Computed values

| Formula | Symmetry | System | Method | Result | observed |
|---|---|---|---|---|---|
| Sc3BC3 | P4/mmm | - | r2SCAN+rVV10 | density 3.52 g/cm³; energy above competing phases -2 meV/atom; cohesive energy 6.71 eV/atom; states at Fermi level 0.29 per eV per atom | - |
| Ta2CS | P3m1 | - | r2SCAN meta-GGA | formation energy -0.8 eV/atom | - |
| Sc8Ta8N16H | P-6m2 | spin-unpolarized | r2SCAN meta-GGA | formation energy -1.8 eV/atom | - |
| Y2BiScS6 | Ibca | (110) surface plane | r2SCAN meta-GGA | surface energy 0.6 J/m2 | - |
| Ca3Bi4Cr2O19 | R-3 | - | r2SCAN+rVV10 | magnetic moment 0.0 μB/atom | - |
| HfTe5 | Cmcm | - | r2SCAN+rVV10 | volume 34 Å³/atom | volume = 32.95 Å³/atom (diffraction) |
| Na2NiGa6Al20O41 | Cm | point defect He_i | r2SCAN meta-GGA | binding energy of one added He atom -0.36 eV; volume that one added He atom takes up 0.5 Å³; change of the cell's net moment with one He atom added 0.00 μB | - |
| FeAlV2O8 | C2/m | - | r2SCAN+U | volume 11 Å³/atom | - |
| CrPt4Ga2 | P-1 | - | r2SCAN meta-GGA | magnetic moment 0.0 μB/atom | - |
| Sc5Hf2Ta3Os10 | Immm | (110) surface plane | r2SCAN meta-GGA | surface energy 3.0 J/m2 | - |
| Fe4N3 | I4/mmm | - | r2SCAN meta-GGA | magnetic moment 1.8 μB/atom | - |
| Rb2Si4O9 | P63/m | - | HSE06 hybrid DFT | calculated band gap 6.7 eV | - |